SrCu5 (P6/mmm): theory against experiment

### Volume
| source | value | notes |
|---|---|---|
| DFT (PBE) | 16.26 Å³/atom | calculated |
| expt. | 16.21 Å³/atom | diffraction |